rev-vdW-DF2 run on SiC [Pmm2] finished: volume per atom = 14 Å³/atom [measured: SiC (27-layer polytype, R3m): volume = 10.34 Å³/atom (diffraction)]
DFT-PBE run on Pb2ScBiO6 [P4/mmm] finished: formation energy from the elements = -1.5 eV/atom
GLLB-SC run on SnS₂ [Fd3̄m] finished: calculated minimum vertical band gap = 2.413 eV [measured: SnS2 (CdI2 type (C6), P-3m1): smallest direct gap = 2.88 eV (direct transition, optical absorption)]
MACE-MPA-0 (machine-learned potential) run on SnSiS₄ [P3̄m1] finished: lowest zone-centre optic mode frequency (negative when imaginary) = -167.4 cm-1
DFT-PBE run on Ni2GeSi [Pmm2], -1% uniaxial strain along [100] finished: volume per atom = 13 Å³/atom
DFT-PBEsol run on Bi₂CuAg₅ [Pm] finished: formation energy from the elements = 0.1 eV/atom
DFT-PBE run on Al₂ScYN₄ [P2/m] (remark: doubtful: it includes the strain energy of another functional's geometry) finished: formation energy from the elements = -1.4 eV/atom
PW91 run on TiSSe [P6₃mc] finished: density of electronic states g(E) within roughly 0.2 eV on either side of the Fermi level = 0.269 states/eV per atom